First-principles data

Formula, Space group, System, Functional, Calculated band gap [eV], measured
CaH₄O₄Zn, -, sheet, DFT-PBE, 2.84, -
Sn3N4, I-43d, at 15 GPa, HSE06@PBE, 1.98, "Sn3N4 (γ, spinel, Fd-3m) at ambient pressure: band gap = 1.6 eV (direct, approximate)"
MoSSe₃W, "P3m1, #156", -, hybrid DFT (HSE06), 1.26, -
Hf₃Si₈Ti, "C222, #21", biaxially strained by +3% in the (001) plane, DFT-PBE, 0.00, -
CGe₂Pb, "R3m, #160", biaxially strained by -0.8% in the (112̄0) plane, LAK, 0.00, -
MoTa, "Pm3̄m, #221", lattice fixed to that of WMo, DFT (LDA), 0.00, -
calcite-type ScBO3, R-3c, at 6 GPa, RPBE, 4.30, -
GeMgN₂, "R3m, #160", -, GW (G₀W₀@PBE), 1.34, "GeMgN2 (Pna21): band gap = 4.28 eV (film, optical transmittance)"
SnO2, P42/nmc, on the lattice of ZrO2, PBEsol+SOC, 0.99, "unstrained SnO2 (rutile, P42/mnm): band gap = 3.7 eV (0 K)"
Re₂S₃Se₃W, -, "sheet, strained -1% along both in-plane axes", DFT-PBEsol, 0.20, -
BrCsO₃, "R3m, #160", -, GW (G₀W₀@PBE), 6.43, -
CaNa₅P₃Sr, "I4̄m2, #119", -, PBE0@PBE, 1.87, -